When Hg₆SSe₂Te₃ (Pmm2, No. 25) is calculated with PET-OMAD-S (machine-learned potential), the volume is 31.1 A^3/atom.
When ordered BaAl₁.₅In₀.₅O₄ (P3, No. 143) is calculated with MACE-MPA-0 (machine-learned potential), the volume is 16.5 A^3/atom.
When tetragonal La2CoO4 (I4/mmm) is calculated with r²SCAN, the volume is 13.5 A^3/atom. As measured, La2CoO4 (Cmce) has a volume of 13.50 Å³/atom (diffraction).
We ran LDA on Mg₂TaS₃ (P3̄m1, No. 164) and found that its volume is 16.2 A^3/atom.
When CaPbTi2O6 (P4mm) is calculated with r²SCAN, the volume is 12.3 A^3/atom.
We ran r2SCAN+SOC on Al₃As₂Sb (Immm, No. 71) and found that its volume is 20.0 A^3/atom.
We ran HSE06 on BaIrRh2In4 (R-3m) and found that its volume is 22.6 A^3/atom.
We ran r²SCAN on Sc₄HfCd₅ (P4/mmm, No. 123) and found that its volume is 21.6 A^3/atom.
We ran SCAN on A15 Cr₃Ru and found that its volume is 11.8 A^3/atom.
We ran rev-vdW-DF2 on CrGaSe₃ (P2₁/m, No. 11) (spins alternating (010) planes) and found that its volume is 22.9 A^3/atom. In the lab, CrGaSe3 (Pnma) shows a volume of 23.41 Å³/atom (diffraction).
We ran MS-PBEl on Ti₃Te (Pm3̄n, No. 223) (-1% uniaxial strain along [001]) and found that its volume is 17.3 A^3/atom.
When alpha-plumbic oxide (Pbcn, No. 60) (-0.8% uniaxial strain along [100]) is calculated with r²SCAN, the volume is 13.8 A^3/atom. As measured, unstrained PbO2 (Pbcn) has a volume of 13.49 Å³/atom (diffraction).
We ran PBEsol on In₄NSb₃ (R3m, No. 160) and found that its volume is 29.5 A^3/atom.
When ordered Cs₁.₅Rb₀.₅IrClBr₅ (Pmm2, No. 25) (at 2 GPa) is calculated with r²SCAN, the volume is 29.7 A^3/atom.
When Pb4GeS2Se3 (R-3m) (-0.5% biaxial strain in the (11-20) plane) is calculated with PBEsol, the volume is 25.7 A^3/atom.
When NbVNi₈ (Pmmm, No. 47) is calculated with r²SCAN, the volume is 11.4 A^3/atom.